r2SCAN+rVV10 run on RbSbTe2 (space group I-4m2) finished: formation enthalpy = -0.57 eV per atom
r2SCAN run on Sr2Mg3AgAs4 (space group P3m1) finished: formation enthalpy = -0.96 eV per atom
r2SCAN+rVV10 run on Zn5Cd2Cu2GeS10 (space group Pmm2) finished: formation enthalpy = -0.74 eV per atom
r2SCAN+rVV10 run on CsLi11Ta2Sb2S16 (space group P-1) finished: formation enthalpy = -1.16 eV per atom
r2SCAN run on AlBaSi (space group P2_13) finished: formation enthalpy = -0.37 eV per atom
r2SCANh run on Ga6MnAg8GeO8S8 (space group P1) finished: formation enthalpy = -1.00 eV per atom
r2SCANh run on δ-uranium(VI) oxide finished: formation enthalpy = -3.28 eV per atom [experiment: formation enthalpy -3.14 eV/atom (δ, 298 K, solution calorimetry)]
r2SCAN run on AlGa2Ni3 (space group P-3m1) finished: formation enthalpy = -0.47 eV per atom
r2SCAN run on K3Na3AlO4F (space group P63mc) finished: formation enthalpy = -2.02 eV per atom
r2SCAN run on HgCeK2F8 (space group P4/n) finished: formation enthalpy = -3.12 eV per atom
r2SCAN run on Al6TiSc2 (space group I4_1/amd) finished: formation enthalpy = -0.47 eV per atom
HSE06+D3 run on CdHgTeSe (space group R3m) finished: formation enthalpy = -0.40 eV per atom
r2SCAN run on W3TeO12 (space group P1) finished: formation enthalpy = -1.95 eV per atom
r2SCAN run on InAl3P4 (space group Pmc21) finished: formation enthalpy = -0.65 eV per atom
r2SCAN+rVV10 run on CsInSe2 (space group P2/m), no spin finished: formation enthalpy = -1.01 eV per atom
r2SCAN run on CdTl2GeS4 (space group I-42m) finished: formation enthalpy = -0.57 eV per atom
r2SCAN run on Zr2Sc4YCsN8 (space group R-3m) finished: formation enthalpy = -1.84 eV per atom
r2SCAN run on AlPt6Co3Nb20 (space group P2/m) finished: formation enthalpy = -0.41 eV per atom
r2SCAN run on Hg3Os4Zr3Hf3H (space group Imm2), non-spin-polarized finished: formation enthalpy = -0.44 eV per atom
r2SCAN+rVV10 run on Bi7Li6Te14 (space group P-3m1) finished: formation enthalpy = -0.54 eV per atom
r2SCAN run on half-Heusler PbPtHf finished: formation enthalpy = -0.80 eV per atom
r2SCAN+U run on VAl3O6 (space group C2) finished: formation enthalpy = -3.15 eV per atom
r2SCAN+U run on lithium iron(III) oxide (LiFeO2) (space group Fd-3m) finished: formation enthalpy = -1.92 eV per atom [experiment: LiFeO2 (alloy, Fm-3m): formation enthalpy -750.7 kJ/mol (solution calorimetry)]
r2SCAN run on TiSi5O12 (space group C2) finished: formation enthalpy = -3.03 eV per atom